Formula, Space group, Case, Theory, Remark, Result, measured
Pd, Fm-3m, -, revTPSS, -, average DOS within approximately ±0.2 eV of the Fermi level 2.093 states/eV per atom; mean Fermi speed 2.956 10⁵ m/s; Voigt–Reuss–Hill shear modulus 55.00 GPa; Young's modulus E in the Hill approximation 151.6 GPa; C11 246.9 GPa; C12 187.9 GPa, "shear modulus = 46.1 GPa (fcc), Young's modulus = 112 GPa (fcc, 298 K), C11 = 234.1 GPa (0 K, adiabatic), C12 = 176.1 GPa (0 K, low-temperature limit)"
CdZn3S2Se2, #156, under biaxial strain of -1.2% in the (0001) plane, WC, -, CBM effective mass 0.11 m_0, -
HfZrGe2O8, #82, "-1.5% [110] uniaxial strain, lateral dimensions fixed", DFT (PBE), -, calculated bandgap 3.98 eV, -
Al2GeSiO7, #8, -, SevenNet-0 (machine-learned potential), -, ΔH_f -2.58 eV/atom, -
Nb2S3Se, #156, -, DFT (PBEsol), -, calculated bandgap 0.00 eV, -
Li4VO4, #82, -, DFT (PBEsol), -, density 2.130 g/cm^3; mean nearest-neighbor separation 1.824 angstrom; lattice constant a 6.863 angstrom; cell length c 4.725 angstrom; avg. NN distance at the Li site (3 neighbors) 1.897 angstrom, -
HfSn3O8, #121, -, DFT (PBEsol), -, "min. optical phonon freq. at Γ (imag. as negative) -117.0 cm⁻¹; orientationally averaged electronic relative permittivity ε_r,∞ 5.250; orientationally averaged refractive index in the long-wavelength limit 2.291", -
GeSiO4, #109, -1% uniaxial deformation along [110], revPBE+D3(BJ), -, calculated minimum direct band gap 2.979 eV, -
calcite-type AlBO3, -, -, DFT (PBEsol), without LO-TO splitting, highest Γ-point phonon frequency 1246 cm⁻¹, -
TaNbO5, #31, -, HSE06@PBE, -, calculated bandgap 4.05 eV, -
Ru2Si, #194, -, PET-OMat-S (machine-learned potential), -, ΔH_f -0.16 eV/atom, -
fluorite-type NiSi2, -, at a pressure of 4 GPa, GFN1-xTB (tight binding), -, min. optical phonon freq. at Γ (imag. as negative) 195.5 cm⁻¹, -